First-principles data

ZrSnSSe$_{3}$ (#8), sheet, N = 2 layers / PBE+D3(BJ) (remark: doubtful) / valence band maximum below the vacuum level: 5.9 eV
HfZrSe3Te (P3m1), neutral Se vacancy (site 3 of 3), 24-atom cell / r²SCAN+D3(BJ) / DOS within ~0.4 eV of E$_{F}$: 0.379 states/eV per atom
ordered In$_{0.5}$Ga$_{0.5}$As (#156), (11$\bar{2}$0) slab, 6.3 Å thin film / DFT (PBE) / surface energy per unit area: 0.4 J/m^2
SnGeSeTe (#160), (11$\bar{2}$0) slab, 6.3 Å thin film / DFT-LDA / conduction band minimum below the vacuum level: 4.3 eV
InBAlAs3 (Imm2) / DFT (PBEsol) / theoretical HOMO-LUMO energy gap ΔE$_{HL}$: 0.176 eV
MnZnPCl (#160), sheet, layer number N = 1 / DFT-LDA (remark: not the ground state) / largest on-site spin moment: 4.150 Bohr magnetons
thortveitite-type In$_{2}$Ge$_{2}$O$_{7}$ (#12), (110) slab, 15.9 Å thin film / DFT (PBE) / conduction band minimum below the vacuum level: 5.9 eV
MnCoS$_{2}$ (#166), (11$\bar{2}$0) slab, 5.3 Å thin film / DFT (PBE) / DOS within ~0.2 eV of E$_{F}$: 0.554 states/eV per atom / spin polarization ratio near the Fermi energy: -38.56 % / largest on-site spin moment: 3.733 Bohr magnetons
rutile RuO$_{2}$ / DFT-LDA / DOS within ~0.4 eV of E$_{F}$: 0.625 states/eV per atom
HfSSe (#156), sheet, N = 5 layers / HSE06@PBE / theoretical E$_{g}$^dir: 2.493 eV
3C-GaP, (110) slab, 5.8 Å thin film / DFT (PBE) / valence band maximum below the vacuum level: 5.4 eV [experimental value: ionisation energy = 6.01 eV ((110) face)]
Hf4ZrC5 (R-3m) / SevenNet-0 (machine-learned potential) / bulk elastic modulus: 252 GPa
CoCuAl (#216), zinc dopant on a cobalt site ($\mathrm{Zn_{Co}}$), 1/8 substitution / DFT (PBEsol) / DOS within ~0.4 eV of E$_{F}$: 0.988 states/eV per atom
Ca$_{2}$CuO$_{2}$Br$_{2}$ (#139), sheet, layer number N = 1 / PBE+D3(BJ) / work function φ: 5.5 eV
Y2In2AlGa3O12 (R3) / SevenNet-l3i5+D3(BJ) (machine-learned potential) / bulk elastic modulus: 172 GPa
chalcopyrite ZnGeP$_{2}$ (#122) / DFT (PBEsol) / atomic volume: 20 Å³ per atom [experimental value: volume = 20.05 Å³/atom (diffraction)]
NbSi$_{2}$ (#153), neutral silicon antisite on the niobium site ($\mathrm{Si_{Nb}}$), Nb-rich environment, 27 atoms per supercell / DFT (r2SCAN) / defect formation enthalpy ΔH$_{f}$: 5.6 eV
TiNiSi$_{2}$ (#25), zinc dopant on a silicon site ($\mathrm{Zn_{Si}}$) (site 1 of 2), 1/16 substitution / DFT (PBE) / lattice parameter a: 3.798 angstrom / unit-cell parameter b: 3.826 angstrom / unit-cell parameter c: 3.555 angstrom / average distance from the dopant site to its 12 nearest neighbors: 2.656 angstrom / change in cell volume per atom: 0.464 %
Al4P3As (Amm2), Pb substituting for Al (next to 1 As and 3 P), 1 in 16 / AM05 (remark: doubtful: it includes the strain energy of another functional's geometry) / ΔE$_{sub}$: 2.2 eV
HfZr$_{2}$Ni$_{3}$Al$_{3}$ (#38), (010) slab, 17.8 Å thin film / DFT (PBE) / surface energy per unit area: 2.1 J/m^2
Cs$_{2}$CrFeCl$_{6}$ (#12) / SevenNet-l3i5 (machine-learned potential) / elastic Debye temperature θ$_{D}$: 125.9 K
BiSc$_{3}$Se$_{2}$Te$_{3}$S, sheet / DFT (PBE) / ⟨d$_{NN}$⟩: 2.732 angstrom / thickness t measured between outermost atomic centres: 6.930 angstrom / lattice parameter a: 4.022 angstrom / unit-cell parameter b: 7.084 angstrom / Te–neighbour distance averaged over the 3 closest atoms: 2.907 angstrom / S–neighbour distance averaged over the 3 closest atoms: 2.519 angstrom
ordered InAs$_{0.25}$Sb$_{0.75}$ (#115), neutral indium antisite on the antimony site ($\mathrm{In_{Sb}}$) (site 1 of 2), 32-atom host supercell, chemical potentials taken from the elemental phases / SevenNet-l3i5 (machine-learned potential) / defect formation enthalpy ΔH$_{f}$: 0.7 eV
AlBN$_{2}$ (#8), (010) slab, 6.7 Å thin film / DFT (PBE) / theoretical E$_{g}$^dir: 1.913 eV